* Hf2Pt2S3Se5 (Cm), sheet, 2 layers: HSE06+D3 cleaving energy 0.30 J/m²
* trigonal RbPtO6I (#149): vdW-DF2 (remark: doubtful) electron effective mass 1.80 m_0
* Pt3Al2 (P63/mmc): SOGGA (remark: doubtful: it includes the strain energy of another functional's geometry) formation enthalpy -0.81 eV/atom
* orthorhombic Ga7P3As3Sb (#44), sulfur at the arsenic position (S_{As}) (site 2 of 3), 1 in 6: r2SCAN cell parameter a 4.017 Å, unit cell dimension b 3.997 Å, c 39.19 Å, mean dopant-site bond length (CN = 4) 2.459 Å, relative change in volume per atom 0.176 %
* KIrS2 (P-3m1), (11-20) surface, 3.7 Å film: HSE12+SOC calculated minimum direct band gap 1.163 eV
* tetradymite-type Sb2SeTe2, arsenic at the antimony position (As_{Sb}), 12.5% As: TPSSh (remark: doubtful: differences from other cells or methods may come from unequal k-meshes, smearings or other settings) calculated width of the largest electronic gap close to E_F 0.416 eV, calculated occupied-unoccupied gap 0.416 eV; vs lab value: undoped Sb2SeTe2 (R-3m): band gap = 0.34 eV (296 K, optical transmission)
* CuCo2O4 spinel, neutral missing cobalt atom (v_{Co}), 28-atom cell, from the pure elements: r2SCAN+rVV10 (remark: doubtful: it includes the strain energy of another functional's geometry) E_f 3.99 eV
* ullmannite-type IrSbSe: HSE06 calculated minimum direct band gap 2.114 eV